Simulation summary

## Se (selenium) (space group #136)
HSE06+D3(BJ) results
remark: doubtful: the k-mesh, or the interpolation on it, may be too coarse
volume per atom: 23.3 A^3/atom
experimental value: Se (P21/c): volume = 28.47 Å³/atom (173 K, diffraction)

## In4AlGa5As8Bi2 (space group #5), shear strain of +2.25% between the [010] and [100] directions
r2SCAN results
calculated band gap: 0.00 eV

## Cd5ZnSe4Te2 (space group #156)
Stillinger-Weber (force field) results
single-crystal elastic constant C44: 21.80 GPa
ν (Hill average): 0.290
longitudinal sound velocity v_l (polycrystalline): 3.775 km s⁻¹
transverse acoustic velocity v_T in polycrystalline form: 2.052 km s⁻¹
Debye characteristic temperature from elastic data: 222.7 K

## Ge3S5Te (space group #156)
HSE06+D3(BJ) results
density of states N(E) averaged over approximately E_F ± 0.2 eV: 0.184 states/eV per atom

## MgPbP2 (space group #122), uniaxially strained by +0.8% along [001]
PBEsol results
directional harmonic mean hole mass ⟨1/m_h*⟩⁻¹: 0.142 m_e
optical transition energy (median): 2.587 eV
E_strain: 0.200 meV per atom
σ (uniaxial, tension positive): 0.316 GPa

## Pd3NiAu2 (space group P4/mmm), spins ferromagnetic
LDA results
density of states N(E) averaged over approximately E_F ± 0.4 eV: 1.089 states/eV per atom
spin polarization around the Fermi energy: -31.60 %
maximum site-projected spin moment: 0.807 μ_B

## CaNbVO6 (space group #2), P-1 ordered phase, 67% dissimilar pairs
PBEsol results
remark: doubtful
electron effective mass m*: 1.88 m_e

## ZrIn6 (space group #225)
r2SCAN results
bulk modulus: 59 GPa